Q: What does HSE06@PBE give for the ordered PbSe0.5Te0.5(001) surface (P-1) (21.8 Å film)?
A: The calculated minimum vertical band gap is 0.875 eV.
In the lab, bulk PbSe0.5Te0.5 (alloy, Fm-3m) shows a band gap of 0.3 eV (300 K, optical gap).